1. hexagonal tantalum nitride (#186): DFT (LDA) volume 12.5 A^3/atom; vs observed: TaN (P6/mmm): volume = 11.31 Å³/atom (diffraction)